DFT results

HSE gives NaNbSe3 (R-3, no. 148) a calculated Eg^dir of 1.775 eV. SevenNet-0 (machine-learned potential) predicts that FeHf4 (I4/m, no. 87) (at 6 GPa) (remark: without LO-TO splitting) has a top zone-centre optical mode of 158 cm^-1. rSCAN predicts that IrTa2W (Fm-3m, no. 225) has a N(E) within ~0.2 eV of EF of 0.646 states/eV per atom and a Fermi-surface average of vF of 4.718 10⁵ m/s. HSE predicts that alpha-cobalt (P63/mmc, no. 194) (+3% shear strain between [1-100] and [0001]) (remark: doubtful: it relaxed to a cell whose proportions differ from the given one's by over 8%) has a lowest optical-branch frequency at the BZ center (negative for an imaginary mode) of -425.1 cm^-1. HSE predicts that ilmenite-type LiNbO3 (R-3) (+4.5% shear strain between [1-100] and [11-20]) has a lowest optical-branch frequency at the BZ center (negative for an imaginary mode) of 127.5 cm^-1. DFT-LDA predicts that ZrGeO4 (Cmmm) (at 6 GPa) has a calculated bandgap energy of 1.5 eV. r²SCAN predicts that AlInSe2 (Cm, no. 8) has a mean atomic volume of 23 Å3/atom. LAK predicts that chalcopyrite cadmium tin phosphide has a calculated bandgap energy of 1.3 eV. Measurements on it find a band gap of 1.17 eV (chalcopyrite). r2SCAN+SOC gives N2TaY (P63/mmc, no. 194) an E_f of -1.6 eV/atom. HSE gives Pb2Y (Cmcm, no. 63) a mean atomic volume of 28 Å3/atom. When it is measured, the volume is 27.77 Å³/atom (diffraction). GGA-PBEsol predicts that AuNb7 (P4/mmm, no. 123) (at 16 GPa) has a lowest optical-branch frequency at the BZ center (negative for an imaginary mode) of 105.4 cm^-1. SevenNet-l3i5 (machine-learned potential) gives CdMgZn2Zr2 (Imma, no. 74) (remark: doubtful: it relaxed to a cell whose proportions differ from the given one's by over 8%) an elastic-constant Debye temperature TD of 171.5 K.